DFT results

At the r2SCAN-L level, rock-salt InP shows a volume of 20.9 Å³/atom. When InP (F-43m) is measured, the volume is 25.03 Å³/atom (diffraction). At the r2SCAN level, FePt₂Ni₄ in #12 shows a volume of 12.4 Å³/atom. According to LDA, Cu₇In in #225 has a density of states within about 0.2 eV of the Fermi level of 0.240 states/eV per atom. According to HSE06, Cs₂MoBr₅I in #107 (-2.25% equibiaxial strain in (001), other strain components zero) has a magnetic moment of 0.22 μB/atom. According to HSE06, hexagonal Pu₂O₃ (+2.4% strain applied along the [112̄0] axis) has a largest spin moment on one atom of 4.280 μB. When unstrained Pu2O3 (P-3m1) is measured, the ordered moment is 0.6 μB (powder, for Pu, neutron diffraction below the Neel temperature of 19 K). At the HISS level, Li3NpS4 in Fmmm shows a largest spin moment on one atom of 2.435 μB. According to r2SCAN, CrZr2NbN4 in I-4m2 (spins alternating (101) planes) has a magnetic moment of 0.00 μB/atom. At the PBEsol level, La2MnZnAs2O2 in P-4m2 shows a formation energy of -1.90 eV/atom. At the HSE06+D3(BJ) level, PbH₃BrClF in #62 (at 4 gigapascals) shows a computed band gap of 3.40 eV. At the r2SCAN level, Al₅Te₆ in #12 shows a volume of 26.1 Å³/atom. According to PBEsol, NaInMoF₆ in #149 (with the lattice vectors of NaInTiF₆) has a computed band gap of 0.00 eV. At the PBEsol level, SnSiO₄ in #65 shows a volume of 10.0 Å³/atom. At the r2SCAN level, alpha-SrSiO₃ in #15 (+1.2% strain applied along the [010] axis) shows a lattice constant a of 12.33 Å, a lattice constant b of 7.244 Å, a lattice constant c of 10.87 Å, a density of 3.615 g/cm³, a mean distance to the nearest neighbour of 1.786 Å and a shortest distance from Sr to its first shell of neighbours of 2.464 Å. Experiment gives SrSiO3 (C2/c) a = 12.305, b = 7.129, c = 10.861 Å (single crystal, single-crystal diffraction, on the paper's own axes). Experiment gives unstrained SrSiO3 (monoclinic, C2/c) a density of 3.65 g/cm³. At the PBEsol level, MgZn2S3 in C222 shows a density of 3.426 g/cm³, a mean distance to the nearest neighbour of 2.346 Å, a lattice constant a of 5.449 Å, a lattice constant b of 16.36 Å and a lattice constant c of 5.465 Å. According to PBEsol, Hg₄P₆N₁₂O in #217 has an electron effective mass of 0.76 m_e. At the PBEsol level, BeMg₂SeTe₂ in #44 shows a hole mass (harmonic mean over directions) of 0.660 m_e. At the r2SCAN level, Zr₆MnSn₂ in #189 (at 4 gigapascals) shows a change in volume of -3.301 %. According to r2SCAN, HAlSeO₅ in #15 (with the lattice vectors of HAlSO₅) has an electron effective mass of 0.61 m_e. At the HSE06 level, BaCaRuInO6 in F-43m (on the lattice of BaCaRuAlO6) shows a magnetic moment of 0.30 μB/atom. According to HSE06, Pd₃Zn₂In in #123 has a computed band gap of 0.00 eV. According to AM05, MgAg₂ZrSe₄ in #82 ((001)-plane biaxial strain: +1.2%) has a computed smallest direct gap of 2.019 eV. According to r2SCAN, CaPdO₃ in #194 (at 8 gigapascals) has a hole mass (harmonic mean over directions) of 1.953 m_e. According to HSE06, Gd₃Pb₇ in #65 has a magnetic moment of 2.15 μB/atom. According to HSEsol, NbSiSe in #129 has a computed band gap of 0.00 eV. According to LDA, Ba₃SrMn₂O₆ in #5 (remark: doubtful: it includes the strain energy of another functional's geometry) has a formation energy of -2.65 eV/atom. According to HSE06, TaW6Al in R-3m has a formation energy of 0.02 eV/atom. According to PBEsol, In₂Ga₂GeO₈ in #12 ((001)-plane biaxial strain: -2%) has a computed smallest direct gap of 1.733 eV. At the r2SCAN level, NaAu₃ZrTe₄ in #44 shows a computed band gap of 0.63 eV. According to PET-MAD-S 1.6 (machine-learned potential), AgIn₆Sn in #123 (remark: doubtful: it relaxed to a cell whose proportions differ from the given one's by over 8%) has an elastic constant C44 of 2.14 GPa, a Poisson's ratio (Hill average) of 0.456, a longitudinal speed of sound in a polycrystal of 2.608 km/s, a transverse speed of sound in a polycrystal of 0.739 km/s and an elastic Debye temperature of 86.22 K. At the PET-OMAD-S (machine-learned potential) level, Sr₂HgAsSb in #36 ((001)-plane biaxial strain: -0.5%) shows a volume of 29.9 Å³/atom. According to evGW0@PBEsol, PF₃ in #40 (at 2 gigapascals) has a computed smallest direct gap of 10.28 eV. According to r2SCAN, Y₄CuSeS₂ in #10 has a density of states within about 0.2 eV of the Fermi level of 0.550 states/eV per atom.